DFT results

CrWN2 in P-6m2 by r2SCAN+rVV10 → magnetic moment per atom 0.43 Bohr magnetons per atom
Fe2CoNi in P3m1 by DFT-PBE → magnetic moment per atom 1.83 Bohr magnetons per atom
PbBiFeTiO6 in Imm2 by DFT-r2SCAN → magnetic moment per atom 0.50 Bohr magnetons per atom
ordered EuGa0.5Al1.5 in R-3m, (0001) biaxial strain, ε = -2.25% by DFT-PBEsol → magnetic moment per atom 2.31 Bohr magnetons per atom
KLaCr2O6 in P4/mmm, at 2 GPa by DFT-PBE → magnetic moment per atom 0.40 Bohr magnetons per atom
Cs2TlFeF6 in Fm-3m, under +1.12% shear between [110] and [001] by DFT-PBE → magnetic moment per atom 0.50 Bohr magnetons per atom
MnVO4 in Cmmm by LAK → magnetic moment per atom 0.67 Bohr magnetons per atom
MnSnO4 in Cmmm by LDA+U → magnetic moment per atom 0.50 Bohr magnetons per atom
PdNi3 in P4/mmm, uniaxially strained by -3.6% along [110] by revPBE → magnetic moment per atom 0.58 Bohr magnetons per atom [observed: unstrained Ni0.75Pd0.25 (alloy, Fm-3m): saturation moment per atom 0.59 μB]
H4MnO2Cl2 in C2/m by DFT-PBE → magnetic moment per atom 0.56 Bohr magnetons per atom
RuCo3 in R-3m by vdW-DF-cx → magnetic moment per atom 1.00 Bohr magnetons per atom
TiCrN2 in P2/m, under +1.5% shear between [001] and [010] by DFT-PBEsol → magnetic moment per atom 0.54 Bohr magnetons per atom